Computed values

Within PBEsol, Ir8Fe in I4/mmm is found to have a volume of 14 Å³/atom.

TaAg in P4/mmm was studied in OFR2, where its volume equals 17 Å³/atom.

Within N12, Y2Pt3PdGa2 in P3m1 is found to have a volume of 18 Å³/atom.

YbPt in Pm-3m (+2.4% biaxial strain in the (111) plane) was studied in PET-OMat-S (machine-learned potential), where its volume equals 21 Å³/atom. Experiment gives unstrained YbPt (Pnma) a volume of 20.63 Å³/atom (diffraction).

Within r2SCAN, Y4Rh3Pt in P4/mmm (+2% biaxial strain in the (110) plane) is found to have a volume of 21 Å³/atom.

CdTe (cadmium(II) telluride) in I4/mmm was studied in rVV10, where its volume equals 32 Å³/atom. Experiment gives CdTe (F-43m) a volume of 34.01 Å³/atom (diffraction).

Sc2Ti3N4 in P-3m1 (+1% (0001) biaxial strain) was studied in MACE-MPA-0 (machine-learned potential), where its volume equals 12 Å³/atom.

Within PBEsol, Ir6NiRu in Cmmm (+1.2% biaxial strain in the (001) plane) is found to have a volume of 14 Å³/atom.

Within PET-MAD-S 1.6 (machine-learned potential), CdZnSSe in R3m is found to have a volume of 24 Å³/atom.

Nb2TaV2Al in C2/m was studied in PET-MAD-S 1.6 (machine-learned potential), where its volume equals 16 Å³/atom.

CdO in Fm-3m (-1.5% uniaxial strain along [001]) was studied in r2SCAN, where its volume equals 13 Å³/atom. In the lab, unstrained CdO (Fm-3m) shows a volume of 12.95 Å³/atom (diffraction).

WMoGeSi3 in P4mm was studied in PBEsol, where its volume equals 14 Å³/atom.

TlGaSTe in P3m1 (+1% (0001) biaxial strain) was studied in vdW-DF-C09, where its volume equals 29 Å³/atom.

CaRuO3 (calcium ruthenium trioxide) in P63/mmc was studied in r2SCAN, where its volume equals 12 Å³/atom. Measurements on CaRuO3 (Pnma) find a volume of 11.29 Å³/atom (diffraction).

Nb2RuTi3 in P63/mmc was studied in PBEsol, where its volume equals 16 Å³/atom.

Within PET-OMat-S (machine-learned potential), Co4SiGe in Pmc21 is found to have a volume of 11 Å³/atom.